{"formula": "CuAl6 intermetallic", "sg": "R-3", "xc": "EAM (force field)", "cell volume per atom [A^3/atom]": 16}
{"formula": "zirconium niobium oxide (ZrNbO4)", "sg": "I41md", "case": "(110) slab, 9.6 Å film", "xc": "MS1", "theoretical E_gap [eV]": 0.3}
{"formula": "yttrium niobium nitride (Y4NbN5)", "sg": "I4", "xc": "r2SCAN+SOC", "remark": "doubtful: it includes the strain energy of another functional's geometry", "formation energy [eV per atom]": -1.8}
{"formula": "YNi2In intermetallic", "sg": "P63/mmc", "xc": "HSE06 hybrid DFT", "near-Fermi-level density of states (DOS, window half-width ≈ 0.4 eV) [states/eV per atom]": 0.485}
{"formula": "Cu11Al", "sg": "P-62m", "case": "(10-10) surface, 11.4 Å film", "xc": "BEEF-vdW", "remark": "doubtful: it includes the strain energy of another functional's geometry", "surface formation energy [J/m2]": 1.5}
{"formula": "ordered In0.75Ga0.25Se0.5S0.5", "sg": "P3m1", "case": "As-for-S substitution (site 4 of 4), 1 in 12", "xc": "r2SCAN+D3(BJ)", "remark": "doubtful: the moment doesn't fit the electron count, so bands are partly filled on this k-mesh", "M_tot per cell [μ_B]": 0.556, "largest atomic spin magnetic moment [μ_B]": 0.130}
{"formula": "FeIr6Ga5", "sg": "C2/m", "case": "Si substituting for Ga (site 3 of 3), 1 in 10", "xc": "r2SCAN meta-GGA", "unit-cell parameter a [Å]": 7.353, "lattice parameter b [Å]": 12.85, "c lattice constant [Å]": 4.286, "⟨d⟩ from the doped site to its 8 NNs [Å]": 2.543, "relative change in mean atomic volume [%]": -0.421}
{"formula": "marcasite-type NiSe2", "case": "(100) slab, 4.8 Å film", "xc": "HSE06 hybrid DFT", "remark": "doubtful: it includes the strain energy of another functional's geometry", "surface formation energy [J/m2]": 0.7}
{"formula": "Rh4GaAl3", "sg": "P4/mmm", "case": "Ru substituting for Rh, 1 in 16", "xc": "rMS-RPBEl", "remark": "doubtful: it includes the strain energy of another functional's geometry", "ΔE_sub [eV]": 0.3}
{"formula": "BaC2", "sg": "C2/c", "case": "(010) surface, 9.4 Å film", "xc": "HSEsol", "conduction band minimum below the vacuum level [eV]": 1.7}
{"formula": "calcium tin oxide (Ca2SnO4)", "sg": "Pbam", "case": "Na-for-Ca substitution, 1 in 8", "xc": "GGA-PBEsol", "ΔE_sub [eV]": 4.9}
{"formula": "cubic Cu3N", "case": "Ti-for-Cu substitution, 1 in 24", "xc": "DFT-LDA", "remark": "doubtful", "ΔE_sub [eV]": -0.4}
{"formula": "NbAu2Ag intermetallic", "sg": "P4/mmm", "case": "(110) slab, 8.1 Å film", "xc": "PET-OMat-S (machine-learned potential)", "surface formation energy [J/m2]": 1.3}
{"formula": "ordered In0.25Ga0.375Al0.375As", "sg": "R3m", "xc": "r2SCAN meta-GGA", "theoretical largest E_g near the Fermi energy [eV]": 0.632, "theoretical E_LUMO − E_HOMO [eV]": 0.632}
{"formula": "NbRh5In4 intermetallic", "sg": "P4/mmm", "case": "(110) slab, 8.6 Å film", "xc": "WC", "near-Fermi-level density of states (DOS, window half-width ≈ 0.2 eV) [states/eV per atom]": 0.700}
{"formula": "strontium nickel tin germanide (SrNiSn2Ge)", "sg": "I4mm", "case": "neutral Sr-site vacancy, 25-atom cell", "xc": "r2SCAN+rVV10", "near-Fermi-level density of states (DOS, window half-width ≈ 0.4 eV) [states/eV per atom]": 0.382}
{"formula": "cobalt silicide (Co3Si)", "sg": "P63/mmc", "xc": "HSE06 hybrid DFT", "near-Fermi-level density of states (DOS, window half-width ≈ 0.4 eV) [states/eV per atom]": 0.493}
{"formula": "clinopyroxene CoGeO3", "xc": "TASK", "largest atomic spin magnetic moment [μ_B]": 2.734, "experimental value": "ordered moment = 2.86 μB (single crystal, for Co, 3 K, single-crystal neutron diffraction)"}
{"formula": "HgZn2SeTe2", "sg": "P3m1", "case": "As-for-Se substitution (next to 4 Zn), 1 in 6", "xc": "HSE06 hybrid DFT", "theoretical largest E_g near the Fermi energy [eV]": 0.820, "theoretical E_LUMO − E_HOMO [eV]": 0.000}
{"formula": "Ni2AgAl3 intermetallic", "sg": "P4/mmm", "case": "(110) slab, 4.1 Å film", "xc": "GGA-PBEsol", "surface formation energy [J/m2]": 1.5}
{"formula": "magnesium zinc oxide (MgZn6O7)", "sg": "Imm2", "case": "neutral Zn-site vacancy (site 1 of 3), 28-atom cell", "xc": "SCAN+rVV10", "theoretical largest E_g near the Fermi energy [eV]": 1.113, "theoretical E_LUMO − E_HOMO [eV]": 0.000}
{"formula": "VCr4Al intermetallic", "case": "film with its surfaces parallel to the (101) planes, about 8 Å thick, with W for the outermost Cr", "xc": "WC", "work function φ [eV]": 3.6}
{"formula": "In7PAsSb5", "sg": "P1", "case": "neutral Sb-site vacancy (site 3 of 5), 28-atom cell, from the pure elements", "xc": "DFT-LDA", "remark": "doubtful: it includes the strain energy of another functional's geometry", "E_f [eV]": 2.5}
{"formula": "ordered Rb2Se0.5Te0.5", "sg": "R-3m", "case": "neutral Rb-site vacancy (4-fold site), 24-atom cell", "xc": "B3LYP", "theoretical E_LUMO − E_HOMO [eV]": 0.000, "M_tot per cell [μ_B]": 1, "largest atomic spin magnetic moment [μ_B]": 0.199}
{"formula": "MgSbSe2I", "sg": "C2/m", "case": "(010) surface, 6.1 Å film", "xc": "HISS+SOC", "theoretical smallest direct gap [eV]": 1.301}
{"formula": "BSe", "sg": "Fmm2", "case": "free-standing 2D crystal, 4 layers", "xc": "DFT-LDA", "remark": "doubtful", "electron effective mass [m0]": 0.32}
{"formula": "sodium yttrium indium iodide (Na2YInI6)", "sg": "R3", "case": "neutral Na-site vacancy (site 2 of 2), 30-atom cell", "xc": "GGA-PBEsol", "remark": "doubtful: the moment doesn't fit the electron count, so bands are partly filled on this k-mesh", "theoretical largest E_g near the Fermi energy [eV]": 1.801, "theoretical E_LUMO − E_HOMO [eV]": 0.000}
{"formula": "BiSeI", "sg": "P21/m", "case": "sheet, 1 layer", "xc": "r2SCAN+D3(BJ)", "electron effective mass [m0]": 0.26}
{"formula": "ScTi3 intermetallic", "sg": "P63/mmc", "case": "neutral interstitial Ti, 24-atom cell, Ti-rich", "xc": "GGA-PBEsol", "E_f [eV]": 2.2}
{"formula": "lanthanum yttrium scandium oxide (La2Y2Sc2O9)", "sg": "Cm", "xc": "r2SCAN meta-GGA", "unit-cell parameter a [Å]": 18.28, "lattice parameter b [Å]": 3.886, "c lattice constant [Å]": 6.164}
{"formula": "hafnium zirconium niobium nitride (Hf2ZrNbN4)", "sg": "P4/mmm", "case": "neutral antisite Nb on the Zr sublattice, 32-atom cell", "xc": "optPBE-vdW", "near-Fermi-level density of states (DOS, window half-width ≈ 0.4 eV) [states/eV per atom]": 0.391}
{"formula": "SrCa2PSb", "sg": "P4mm", "xc": "GGA-PBEsol", "elastic stiffness coefficient c44 [GPa]": 11.25, "Poisson's ratio (Hill)": 0.257, "aggregate compressional wave velocity V_P [km s⁻¹]": 4.088, "aggregate shear-wave velocity V_S [km s⁻¹]": 2.337, "Debye temperature from elastic constants [K]": 239.5}